Simulation summary

formula, symmetry, case, method, result, lab value
δ-WN, P-6m2, with the lattice vectors of WC, PBEsol, product of resistivity and electron mean free path in the ab plane 5.893 10⁻¹⁶ Ω m²; ρλ figure of merit for c-axis transport 4.845 10⁻¹⁶ Ω m², -
AlB2-type ScB2, -, -, PBEsol, product of resistivity and electron mean free path in the ab plane 9.063 10⁻¹⁶ Ω m²; ρλ figure of merit for c-axis transport 10.88 10⁻¹⁶ Ω m², -
Zr2Cd, I4/mmm, with the lattice vectors of Zr2Ag, PBEsol, product of resistivity and electron mean free path in the ab plane 10.22 10⁻¹⁶ Ω m²; ρλ figure of merit for c-axis transport 11.13 10⁻¹⁶ Ω m², -
α-Sc, -, -, PW91, product of resistivity and electron mean free path in the ab plane 14.04 10⁻¹⁶ Ω m²; ρλ figure of merit for c-axis transport 5.237 10⁻¹⁶ Ω m², -
TiSi2, I4/mmm, -, PBEsol, product of resistivity and electron mean free path in the ab plane 6.764 10⁻¹⁶ Ω m²; ρλ figure of merit for c-axis transport 8.616 10⁻¹⁶ Ω m², -
NbMo3, R-3m, with the lattice vectors of WMo3, PBEsol, product of resistivity and electron mean free path in the ab plane 7.825 10⁻¹⁶ Ω m²; ρλ figure of merit for c-axis transport 7.186 10⁻¹⁶ Ω m², -
CaGa2, R-3m, -, PBEsol, product of resistivity and electron mean free path in the ab plane 10.51 10⁻¹⁶ Ω m²; ρλ figure of merit for c-axis transport 23.02 10⁻¹⁶ Ω m², -
LuAg2, I4/mmm, -, PBE, product of resistivity and electron mean free path in the ab plane 15.86 10⁻¹⁶ Ω m²; ρλ figure of merit for c-axis transport 17.26 10⁻¹⁶ Ω m², -
TaInSe2, P-6m2, with the lattice vectors of TaInS2, PBE, product of resistivity and electron mean free path in the ab plane 26.77 10⁻¹⁶ Ω m²; ρλ figure of merit for c-axis transport 37.36 10⁻¹⁶ Ω m², -
TiNbCN, P4/mmm, -, PBE, product of resistivity and electron mean free path in the ab plane 7.218 10⁻¹⁶ Ω m²; ρλ figure of merit for c-axis transport 6.749 10⁻¹⁶ Ω m², -
hcp Ti, -, -, PBEsol, product of resistivity and electron mean free path in the ab plane 12.36 10⁻¹⁶ Ω m²; ρλ figure of merit for c-axis transport 9.832 10⁻¹⁶ Ω m², -
HfTaN2, R3m, with the lattice vectors of HfZrN2, PBEsol, product of resistivity and electron mean free path in the ab plane 12.65 10⁻¹⁶ Ω m²; ρλ figure of merit for c-axis transport 11.28 10⁻¹⁶ Ω m², -
Ti2CuAl, P4/mmm, with the lattice vectors of Pt2CuAl, PBE, product of resistivity and electron mean free path in the ab plane 8.667 10⁻¹⁶ Ω m²; ρλ figure of merit for c-axis transport 15.36 10⁻¹⁶ Ω m², -
TiW3, R-3m, -, PBEsol, product of resistivity and electron mean free path in the ab plane 7.497 10⁻¹⁶ Ω m²; ρλ figure of merit for c-axis transport 5.835 10⁻¹⁶ Ω m², -
NiCu2Zn, P4/mmm, at 4.5 GPa, PBEsol, product of resistivity and electron mean free path in the ab plane 9.289 10⁻¹⁶ Ω m²; ρλ figure of merit for c-axis transport 17.99 10⁻¹⁶ Ω m², -
CoRhNiAl3, P4mm, with the lattice vectors of IrRhNiAl3, PBEsol, product of resistivity and electron mean free path in the ab plane 12.21 10⁻¹⁶ Ω m²; ρλ figure of merit for c-axis transport 14.34 10⁻¹⁶ Ω m², -
L10 PdHg, -, -, PBEsol, product of resistivity and electron mean free path in the ab plane 14.94 10⁻¹⁶ Ω m²; ρλ figure of merit for c-axis transport 9.077 10⁻¹⁶ Ω m², -
ZrGa3, I4/mmm, with the lattice vectors of TaGa3, PBEsol, product of resistivity and electron mean free path in the ab plane 14.33 10⁻¹⁶ Ω m²; ρλ figure of merit for c-axis transport 15.02 10⁻¹⁶ Ω m², -
VNbCN, P3m1, -, PBE, product of resistivity and electron mean free path in the ab plane 10.07 10⁻¹⁶ Ω m²; ρλ figure of merit for c-axis transport 10.09 10⁻¹⁶ Ω m², -
hcp Zr, -, -, PBEsol, product of resistivity and electron mean free path in the ab plane 15.08 10⁻¹⁶ Ω m²; ρλ figure of merit for c-axis transport 9.598 10⁻¹⁶ Ω m²; Poisson's ratio (Voigt–Reuss–Hill average) 0.355; longitudinal wave velocity of the polycrystalline aggregate 4.576 km/s; polycrystalline shear wave velocity 2.169 km/s; elastic-constant Debye temperature TD 257.4 K, "Poisson's ratio 0.34 (polycrystal, 295 K), longitudinal speed of sound 4650 m/s (hexagonal, 298 K), transverse speed of sound 2.3 km/s, Debye temperature 290 K (calorimetric, limit T to 0 K)"
beta-Sn, I41/amd, 3 GPa, PBE, product of resistivity and electron mean free path in the ab plane 7.678 10⁻¹⁶ Ω m²; ρλ figure of merit for c-axis transport 8.834 10⁻¹⁶ Ω m², -
1T-RhTe2, P-3m1, -, PBE, product of resistivity and electron mean free path in the ab plane 10.99 10⁻¹⁶ Ω m²; ρλ figure of merit for c-axis transport 21.31 10⁻¹⁶ Ω m², -
SiNbCN, P4/mmm, -, PBE, product of resistivity and electron mean free path in the ab plane 5.713 10⁻¹⁶ Ω m²; ρλ figure of merit for c-axis transport 6.256 10⁻¹⁶ Ω m², -
hexagonal close-packed Li, -, -, PBEsol, product of resistivity and electron mean free path in the ab plane 9.792 10⁻¹⁶ Ω m²; ρλ figure of merit for c-axis transport 9.413 10⁻¹⁶ Ω m², -